Formula & Symmetry & Method & Result & observed \\
\hline
hafnium diphosphate & P2$_{1}$, #4 & r²SCAN, of the electrons alone, at long wavelengths & birefringence 0.051; refractive index 1.622 & - \\
B$_{22}$P$_{4}$S$_{3}$ & C2/m, #12 & r²SCAN & formation energy -0.3 eV/atom & - \\
WTeSe & Pnma & HSE06+D3 & density 10.12 g/cm³; energy above competing phases 95 meV/atom & - \\
hafnium aluminum carbide (HfAl$_{4}$C$_{4}$) & P$\bar{3}$m1, #164 & r²SCAN & formation energy -0.4 eV/atom & - \\
PaGeTe & P4/nmm, #129 & r²SCAN+D4 & formation energy -0.8 eV/atom & - \\
Na$_{4}$Tl$_{4}$Al$_{6}$Si$_{6}$O$_{24}$BrF & R3, #146 & r²SCAN & volume 16 Å³/atom & - \\
Ti$_{2}$NbCN$_{2}$ & R3m, #160 & r²SCAN & bulk modulus 297 GPa & - \\
2H-chromium disulfide & - & HSE06+D3 & computed band gap 0.9 eV & - \\
intermetallic La$_{2}$Pd$_{5}$Au$_{12}$ & R$\bar{3}$m, #166 & r²SCAN & formation energy -0.4 eV/atom & - \\
Ho3OsO7 & C2221 & r²SCAN & volume 13 Å³/atom & - \\
ruthenium aluminum germanide (RuAl$_{6}$Ge$_{2}$) & P$\bar{6}$2m, #189 & r²SCAN & volume 16 Å³/atom & - \\
sodium metatantalate & R$\bar{3}$c, #167 & r²SCANh & volume 12 Å³/atom & NaTaO3 (Pnma): volume = 12.54 Å³/atom (diffraction) \\